With HSE06, we obtain for the Ru-Pt-Ni compound RuPt$_{6}$Ni (P4/mmm) (lattice fixed to that of RuIr$_{6}$Ni) (remark: doubtful) a largest on-site spin moment of 2.245 μ_B.

Calculations on Gd2CN2O2 (P-3m1) with DSH yield a largest on-site spin moment of 6.926 μ_B.

Calculations on RbCuMnTe$_{2}$ (rubidium copper manganese telluride) (I-4m2) (uniaxial [001] strain of -1.2%) with r²SCAN yield a largest on-site spin moment of 4.313 μ_B, a strain energy of 0.445 meV per atom and a stress along the uniaxial loading direction (positive for tension) of -0.383 GPa.

With AK13, we obtain for C$_{12}$H$_{10}$CuN$_{12}$ (P-1) (biaxially strained by +1.5% in the (001) plane) a largest on-site spin moment of 0.660 μ_B.

Calculations on scheelite-type samarium(III) arsenate with PBEsol+SOC yield a largest on-site spin moment of 4.920 μ_B and a largest orbital moment magnitude on any atom of 2.110 μ_B.

With mTASK, we obtain for CmCl3 (P63/m) (+3.6% shear strain between [11-20] and [1-100]) a largest on-site spin moment of 7.506 μ_B.

Calculations on FrMnBi (P4/nmm) with LDA yield a largest on-site spin moment of 3.807 μ_B.

Calculations on FeSbO4 (I41md) (-2.4% biaxial strain in the (001) plane) with HSE03 (remark: doubtful: the result may have an error that comes from the set-up or the analysis) yield a largest on-site spin moment of 4.127 μ_B.

Calculations on Pb$_{4}$CrS$_{2}$Te$_{3}$ (I4mm) with HSE06 yield a largest on-site spin moment of 3.799 μ_B.

Calculations on NiSbO$_{4}$ (I4$_{1}$md) with HSE06 yield a largest on-site spin moment of 1.195 μ_B.

With PBEsol+SOC, we obtain for C8H5NiS5 (P21) (at 1.5 GPa) a largest on-site spin moment of 0.343 μ_B and a largest orbital moment magnitude on any atom of 0.021 μ_B.

When CuWO4 (P-1) is measured, the ordered moment is 0.67 μB (for Cu). Calculations on monoclinic wolframite-type copper(II) tungstate with r²SCAN (remark: not the ground state) yield a largest on-site spin moment of 0.707 μ_B.

Experiment gives Sr2LaFe3O9 (P-3c1) an ordered moment of 3.28 μB (for Fe, 5 K, neutron powder diffraction). With HSE12s, we obtain for Sr$_{2}$LaFe$_{3}$O$_{9}$ (strontium lanthanum iron oxide) (P-3m1) a largest on-site spin moment of 4.075 μ_B.

With PBEsol, we obtain for Mn$_{2}$GeSe$_{4}$ (I-42m) (uniaxial [001] strain of -1.6%) a largest on-site spin moment of 3.891 μ_B, a MAE (positive for easy axis) of -0.102 meV per atom, a MAE density (easy axis if positive) of -0.683 MJ/m³, an atomic orbital magnetic moment (most magnetic element) of 0.017 μ_B and a strain energy of 0.358 meV per atom.

Calculations on MnPt$_{2}$Se$_{6}$ (manganese platinum selenide) (C2/m) (ferromagnetic order) with rev-vdW-DF2 yield a largest on-site spin moment of 3.016 μ_B.

With HSE06, we obtain for VRbCs$_{2}$OF$_{5}$ (I4mm) a largest on-site spin moment of 1.046 μ_B.

With HISS, we obtain for C10H24N2NiO6 (C2) (at 4 GPa) a largest on-site spin moment of 1.754 μ_B.

Calculations on FePb$_{2}$SbO$_{6}$ (Fm-3m) with LAK (remark: not the ground state) yield a largest on-site spin moment of 4.170 μ_B.

With PBEsol, we obtain for EuHCl (europium hydride chloride) (P4/nmm) (uniaxial [110] strain of +1%) a largest on-site spin moment of 6.637 μ_B, a strain energy of 0.365 meV per atom and a stress along the uniaxial loading direction (positive for tension) of 0.825 GPa.

Calculations on RuLaSrBaO$_{6}$ (F-43m) with r²SCAN (remark: not the ground state) yield a largest on-site spin moment of 1.821 μ_B.

With HSE06, we obtain for Mn$_{4}$PbSe$_{2}$Te$_{3}$ (I-4m2) (lattice fixed to that of PbCd$_{4}$Se$_{2}$Te$_{3}$) a largest on-site spin moment of 4.582 μ_B.

Experiment gives Ba2MnWO6 (cubic double perovskite, Fm-3m) at ambient pressure an ordered moment of 4.5 μB (for Mn, 2 K, neutron powder diffraction). With r²SCAN, we obtain for Ba2MnWO6 (Fm-3m) (at 10 GPa) a largest on-site spin moment of 4.446 μ_B.

Calculations on SrVF6 (R-3m) (spins alternating (10-10) planes) with r²SCAN yield a largest on-site spin moment of 0.960 μ_B.

With PBE, we obtain for Rb$_{5}$FeP$_{2}$ (rubidium iron phosphide) (P6$_{3}$/mmc) a largest on-site spin moment of 2.810 μ_B.